Simulation summary

AlZn (P4/mmm) by r²SCAN → average volume per atom 15.2 Å3/atom
IrRh2Re (P3m1) by r²SCAN → net magnetization 0.00 μB per atom
B1 calcium monoselenide by r²SCAN → ρ 3.78 g/cm³, energy relative to competing phases -388 meV/atom, cohesive energy Ec 4.63 eV per atom; vs experimental value: density 3.8 g/cm³ (cubic, 298 K), cohesive energy 191 kcal/mol, or 4.14 eV per atom (298 K)
WZr2B6 (P6/mmm), hydrogen in an interstitial position (H_i) by r²SCAN → interstitial hydrogen binding energy -1.98 eV, volume change on inserting one H atom 2.8 Å3, difference in total cell magnetic moment (with minus without one interstitial H atom) -0.22 μ_B
Zr3Si5 on Si, Sc first, 1/3 Ga in plane 1, doped to 3 × 10²⁰ cm⁻³ by PBEsol interface lineup with HSE06 bulk band edges including spin-orbit coupling → electron Schottky barrier 0.529 eV
hBN co-doped with C (B sites (-1,0), (1,1) and N sites (0,0), (1,0)), O (N site (0,-1)) and Be (B site (0,-1)) at (−1, −1)% applied strain by our DFT code (PBE) → zero-phonon line energy 2.431 eV, Huang-Rhys factor S 1.59, 1/Γ_rad 6.73 ns, linear Stark shift dipole moment 9.92 D, energy of the triplet above the ground state 2.06 eV
Hg impurity in Al3Ga29In4N36 by VASP (PBE+U) → hole capture barrier 0.302 eV, radiative capture coefficient for electrons 0.246 10⁻¹³ cm³/s
lanthanum sulfoiodide (P4/nmm) by r²SCAN → r2SCAN high-frequency relative permittivity 5.96
HfLi2Br6 (P-31m) by r2SCAN+rVV10 → net magnetization 0.00 μB per atom
MoSe2: monolayer MoSe2 with 3 O and 1 H added, and 1 Se removed, structure 31750a by r²SCAN → energy relative to the starting structure -0.41 eV
Hf2RbN3 (P-3m1) by r2SCAN+rVV10 → ΔEf -1.63 eV per atom
boehmite (aluminum oxide hydroxide) (Cmc2_1) by r²SCAN → average volume per atom 8.0 Å3/atom; vs experimental value: volume 8.16 Å³/atom (diffraction)
carbon-doped AlSb with a dopant concentration of 10^19 cm⁻³, annealed at 450 °C after growth at 600 °C, an anion share of 0.5 and a hydrogen pressure of 10^−1 bar by VASP (PBEsol) → log10 p (cm^-3) 19.00, log10 of the number of compensating elementary charges per cm³ 13.58, supersaturation of the dopant 1.02 eV
In2RhEu (Cmcm) by r²SCAN → ΔEf -0.66 eV per atom
AgPd2Sc3Sm3 (P-62m) by r²SCAN (remark: 4f moments left out) → maximum magnetic moment on an individual atom 0.15 μ_B, Js 0.08 T, magnitude of the spin polarisation of the Fermi-level density of states 3 %
terbium trialuminide (R-3m), hydrogen in an interstitial position (H_i) by r²SCAN (remark: 4f moments left out) → interstitial hydrogen binding energy -0.26 eV, volume change on inserting one H atom 3.7 Å3, difference in total cell magnetic moment (with minus without one interstitial H atom) 0.00 μ_B
TlBiSb2O8 (C2) by r2SCAN+rVV10 → calculated bandgap energy 1.70 eV
GaMgB3(0001) slab (R-3m) by r²SCAN → surface energy per unit area 0.52 J/m^2
L12 Al3Ho, hydrogen in an interstitial position (H_i) by r²SCAN (remark: 4f moments left out) → interstitial hydrogen binding energy -0.55 eV, volume change on inserting one H atom 4.2 Å3, difference in total cell magnetic moment (with minus without one interstitial H atom) 0.00 μ_B
HfN on nitride planes Al·Al·Al·Al·Al·Al·Al·Al·Al·Al on GaN at −2% strain, Al in channel plane 6 by our DFT code (PBE) (remark: planes in order from the GaN) → sheet carrier density ns 28.2 10¹²/cm², mean barrier height ⟨ΦB⟩ 1.23 eV, minimum nitride-plane buckling Δz_min 0.60 Å, two-dimensional electron gas (2DEG) depth 12.8 Å, intersubband spacing 0.200 eV
CaBaSb (I4/mmm) by r2SCAN+rVV10 → net magnetization 0.00 μB per atom
Ca2NdMg4Ge4 (Imm2) by r²SCAN → average volume per atom 22.6 Å3/atom
ordered Sr0.5Ca0.5O (R-3m) by DD-RSH-CAM with spin-orbit coupling → calculated bandgap energy 6.54 eV
Tm2LiAsS2 (P-3m1) by HSE06 → average volume per atom 21.0 Å3/atom